Benchmark for Heusler Pd2HfAl (Fm-3m)

Debye temperature. In the lab it is 177 K (cubic Heusler, calorimetric, heat capacity) and 182 K (polycrystal, calorimetric, T³ term of the low-temperature heat capacity). Calculations give 177 K with DFT (PBE), 201 K with r2SCAN+rVV10, 184 K with optB86b-vdW, 180 K with rev-vdW-DF2, 194 K with r2SCAN meta-GGA, 203 K with HSE06+D3, 205 K with MS2, 204 K with AM05, 196 K with PBE+D3, 187 K with OFR2, 210 K with revTPSS, 212 K with revPBE+D3, 173 K with DFT-LDA and 186 K with DFT (PBEsol).

Lattice constant a. In the lab it is 6.367 Å (295 K, powder X-ray diffraction). Calculations give 6.379 Å with r2SCAN meta-GGA, 6.428 Å with DFT (PBE), 6.372 Å with r2SCAN+D4, 6.348 Å with DFT (PBEsol), 6.479 Å with RPBE, 6.3 Å with DFT-LDA, 6.466 Å with B3LYP, 6.566 Å with vdW-DF2, 6.386 Å with HSE06 hybrid DFT, 6.3 Å with HSE06+D3, 6.346 Å with AM05, 6.463 Å with rVV10, 6.353 Å with MS2 and 6.394 Å with PBE0.

Band gap. In the lab it is 0 eV (L2_1, a metal, no gap). Calculations give 0.00 eV with MGGAC, 0.00 eV with DFT-LDA, 0.00 eV with LDA (VWN), 0.00 eV with r2SCAN meta-GGA, 0.00 eV with TASK, 0.00 eV with AM05, 0.00 eV with WC, 0.00 eV with M06-SX, 0.00 eV with LAK, 0.00 eV with DFT (PBEsol), 0.00 eV with HSE06 hybrid DFT, 0.00 eV with PBEsol+DMFT, 0.00 eV with DFT (PBE) and 0.00 eV with r2SCAN+rVV10.

Thermal expansion at 300 K. Measurements give 14 10⁻⁶/K (cubic Heusler, 293 to 723 K, high-temperature powder x-ray diffraction). Calculations give 13.26 10⁻⁶/K with PET-OMAD-S (machine-learned potential), 11.78 10⁻⁶/K with DFT (PBEsol), 12.6 10⁻⁶/K with PBEsol, quasi-harmonic to first order and 13.8 10⁻⁶/K with PBEsol, fully quasi-harmonic.